First-principles data

[DFT-PBEsol] potassium silver gallium hydride (K2AgGaH6) (Fm-3m): N(E) within ~0.2 eV of EF = 0.101 states/eV per atom
[revTPSS] WIr3O8 (P2/m) (remark: doubtful: it includes the strain energy of another functional's geometry): ΔHf = -0.95 eV/atom
[DFT-PBE] ordered SnS0.5Se0.5, ultrathin sheet, on the lattice of Ge2SSe (remark: doubtful: it relaxed to a cell whose proportions differ from the given one's by over 8%): ionization energy = 4.18 eV
[DFT-PBEsol] trigonal K2GeF6, +1% uniaxial strain along [0001], other dimensions held (remark: without LO-TO splitting): highest phonon wavenumber at q = 0 (without LO–TO splitting) = 580 1/cm; vs experiment: unstrained K2GeF6 (P-3m1): highest zone-centre phonon = 630 cm⁻¹ (powder, Raman)
[DFT (r2SCAN)] strontium calcium titanium oxide (SrCaTi2O6) (I-42m), -1% uniaxial strain along [110]: volume per atom = 11.6 Å3/atom
[r2SCAN+rVV10] molybdenum arsenide (MoAs) (P6_3/mmc): N(E) within ~0.2 eV of EF = 0.453 states/eV per atom
[GFN1-xTB (tight binding)] rock-salt TiC, +2% uniaxial strain along [001] (remark: without LO-TO splitting): highest phonon wavenumber at q = 0 (without LO–TO splitting) = 397 1/cm
[HSE06@PBE] Al3As2Sb (Imm2), -2% biaxial strain in the (001) plane: computed direct band gap = 1.593 eV